r²SCAN+SOC predicts that NbW2Pd3 (No. 123) has a ΔEf of 0.01 eV per atom.
r2SCAN gives CsCl-type RuAl (-0.5% isotropic strain within the (110) plane) a cell volume per atom of 13.2 Å^3/atom. Experiment gives unstrained RuAl (Pm-3m) a volume of 13.39 Å³/atom (diffraction).
PBEsol predicts that Ba3MgSe4 (Pm-3m) (remark: doubtful: the cell and its end members may not have kept one structure) has an alloy formation enthalpy from the Fm-3m parent compounds MgSe and BaSe of 177.5 meV per atom.
PBEsol gives Heusler TiCo2Al (No. 225) (+1.2% isotropic strain within the (001) plane) a net spin moment of 0.24 μ_B/atom. In the lab, unstrained TiCo2Al (L2_1, Fm-3m) shows a saturation moment per atom of 0.177 μB.
HSE06 predicts that ordered Ti0.5Zr0.5B (No. 38) has a theoretical bandgap energy of 0.00 eV.
mBEEF gives ScPd5As (No. 123) a density of states within about 0.2 eV of the Fermi energy of 0.222 states/eV per atom.
PBEsol gives Mg2Sc2Ag3Zn (P-4m2) a bulk modulus K of 81 GPa.
HSE06 predicts that GeS2 (No. 152) (-0.75% isotropic strain within the (0001) plane) has a cell volume per atom of 23.3 Å^3/atom. Measurements on unstrained GeS2 (I-42d) find a volume of 22.88 Å³/atom (diffraction).
LDA (VWN) gives TiNb5In2 (I4/mmm) a theoretical bandgap energy of 0.00 eV.
HSE03 gives TiAlH6 (No. 148) (in the unit cell of CrAlH6) (remark: doubtful: the run may have ended in a false, metastable or unconverged electronic or spin state) a theoretical bandgap energy of 0.00 eV.
r2SCAN gives MoAl5 (No. 38) a density of states within about 0.2 eV of the Fermi energy of 0.422 states/eV per atom, a Drude plasma energy ħω_p averaged over directions of 5.760 eV and a ρ × λ (directional average) of 11.56 10⁻¹⁶ Ω m².
PBEsol predicts that DyIrSi3 (No. 107) (-2% [100] uniaxial strain) has a lattice parameter c of 9.863 Å, a mass density of 8.773 g/cm^3, an average nearest-neighbor distance ⟨dNN⟩ of 2.468 Å, a shortest bond length from Ir to its first coordination sphere of 2.320 Å, a longest Ir–X distance (X = first-shell neighbor) of 2.355 Å and a mean ε_trans of 0.552 %.
PBEsol gives MgSeO (No. 198) a directional harmonic mean hole mass ⟨1/mh*⟩⁻¹ of 1.198 m0, a G_Hill of 44.06 GPa, a Young's modulus E in the Hill approximation of 112.7 GPa, a highest Gamma-point phonon wavenumber of the calculated cell of 536.4 cm^-1, a Hill-averaged Poisson ratio of 0.279 and an isotropic aggregate VP of 5.653 km/s.
LDA gives Cs2Rb2OBr2 (No. 139) (remark: doubtful: it includes the strain energy of another functional's geometry) a ΔEf of -1.69 eV per atom.
PBEsol predicts that Nb5Mo (No. 65) has a theoretical bandgap energy of 0.00 eV.
PBEsol predicts that La4GeP (P4/mmm) has a cell volume per atom of 29.3 Å^3/atom.